Calculated properties

| compound | symmetry | case | theory | remark | result | observed |
|---|---|---|---|---|---|---|
| BaSnZr2O6 | Amm2 | - | DFT-PBEsol | - | heat of formation -3.0 eV/atom | - |
| MoIr5Si4 | P4/mmm | - | DFT-HSE06 | - | lowest zone-center optical phonon frequency (negative if imaginary) -38.32 cm-1 | - |
| PtSnSe3 | C2/m | - | r2SCAN+rVV10 | - | harmonic mean of the directional hole effective masses 0.897 m_0 | - |
| Mn2RuIn | F-43m | - | MACE-MPA-0 (machine-learned potential) | - | polycrystalline P-wave velocity 4.363 km/s; S-wave velocity of the polycrystalline material 2.021 km/s; ΘD (elastic) 271.9 K | - |
| ZrGaMg2 | I4/mmm | - | DFT-r2SCAN | - | mean atomic volume 20 Å³ per atom | - |
| C10H2F4O2S | P-1 | - | OFR2 | - | electron effective mass m* 1.08 m_0 | - |
| InSbSe4 | P-1 | - | DFT (LDA) | - | calculated VBM–CBM gap 0.0 eV | - |
| Y3Sc3Al2N8 | R3m | - | r2SCAN+D3(BJ)-ATM | - | electron effective mass m* 0.30 m_0 | - |
| Mg2Ge | Pnma | +1.6% biaxial strain in the (001) plane, other dimensions held | AM05 | - | calculated VBM–CBM gap 0.0 eV | unstrained Mg2Ge (Fm-3m): band gap 0.54 eV (polycrystal) |
| CaPbP2O8 | C2/c | - | r2SCAN-L | - | mean atomic volume 13 Å³ per atom | - |
| Co2NiIr2Al5 | P-1 | - | MACE-MPA-0 (machine-learned potential) | - | mean atomic volume 13 Å³ per atom | - |
| NaCl-type NaH | - | - | GW (G0W0@PBE) | - | calculated VBM–CBM gap 6.1 eV | - |
| Cs2InCl5 | P4/mmm | - | r2SCAN+D3(BJ) | doubtful: it includes the strain energy of another functional's geometry | heat of formation -2.0 eV/atom | - |
| FeCo4Pt | P6/mmm | +1.5% shear strain between [0001] and [11-20] | r2SCAN+rVV10 | - | net spin moment 1.8 μ_B/atom | - |
| Ru2As3Bi | Pm | - | r2SCAN+rVV10 | doubtful: the gap is so narrow that the bands may be crossed or inverted | calculated Eg^dir 0.591 eV | - |
| MgScTa | I4mm | - | DFT (LDA) | - | density of electronic states g(E) within roughly 0.2 eV on either side of the Fermi level 0.593 states/eV per atom; mean Fermi velocity ⟨vF⟩ 2.921 10⁵ m/s | - |